DFT results

At the B3LYP+D3(BJ) level, NbNaO2S [#123] (external pressure of 15 GPa) shows a computed E_g (direct) of 2.144 eV.
According to HSE06@PBE, Zn2MgO3 [#156] (P3m1 ordering, 33% unlike pairs) has a computed E_g (direct) of 2.969 eV. Experimentally, Zn2MgO3 (alloy, P63mc) has a band gap of 3.99 eV (film, optical transmission).
At the LDA level, Zr2CaBaO6 [#44] shows a computed E_g (direct) of 3.690 eV.
At the HSE06@PBE level, a sheet of Hf2S3Se (uniaxial strain of +3% in the sheet plane, transverse to the shortest primitive vector) shows a computed E_g (direct) of 1.908 eV.
At the HSE06@PBE level, LuLa5O9 [#156] shows a computed E_g (direct) of 5.805 eV.
At the HSE06 level, a sheet of SnSb2Te4 (+2.4% biaxial strain in its plane) shows a computed E_g (direct) of 1.025 eV.
According to PBE0@PBE, alpha-rhombohedral boron (-3% strain applied along the [1-100] axis) has a computed E_g (direct) of 2.792 eV. When B (amorphous) is measured, the smallest direct gap is 1.38 eV (film, from spectral dependence of imaginary permittivity, optical constants).
According to PBE+D3(BJ), Sn3ZnO4 [#107] (+2% strain applied along the [001] axis) (remark: doubtful: the k-points may have missed a band edge, or a crossing of bands) has a computed E_g (direct) of 1.988 eV.
At the HSE06@PBE level, β-Si3N4 [P63/m] (started as P63) shows a computed E_g (direct) of 5.993 eV. Measurements on Si3N4 (Fd-3m) find a band gap of 4.85 eV (powder, soft X-ray emission and absorption).
According to HSE06@PBE, w-BN [P63mc] (+2.4% uniaxial strain along [1-100]) has a computed E_g (direct) of 9.367 eV. Measurements on BN (hexagonal (h-BN), P63/mmc) find a smallest direct gap of 6.4 eV (film, 300 K, photocurrent spectroscopy).
At the GW (G0W0 from PBE) level, BaTiO3 [Amm2] shows a computed E_g (direct) of 4.042 eV. As measured, BaTiO3 (tetragonal, P4mm) has a smallest direct gap of 3.05 eV (single crystal, 298 K, from k^2 extrapolation, optical absorption edge).
According to vdW-DF-cx, a sheet of CdSnS2 has a computed E_g (direct) of 2.096 eV.